DFT results

NbRu4CuAl4 [Amm2] / DFT (PBEsol) / volume 13.6 Å³/atom
Cu3 Pt4 [I4/mmm] / DFT (r2SCAN) / volume 13.7 Å³/atom
Cd1 Fe4 Ta1 [F-43m] / DFT (PBEsol) / volume 12.8 Å³/atom
Cd1 Cl6 In1 Rb1 [P312] / DFT (r2SCAN) / volume 31.7 Å³/atom
TiMo8 [I4/mmm] / DFT (PBEsol) / volume 15.3 Å³/atom
BaAgSbSe3 [P21/m] / DFT (PBEsol) / volume 27.1 Å³/atom
14H-PbI2 [P3m1] / r2SCAN+rVV10 / volume 42.4 Å³/atom [experiment: PbI2 (R-3m): volume = 41.84 Å³/atom (diffraction)]
Ag1 Cu9 [Pmmm] / MACE-MPA-0 (machine-learned potential) / volume 12.7 Å³/atom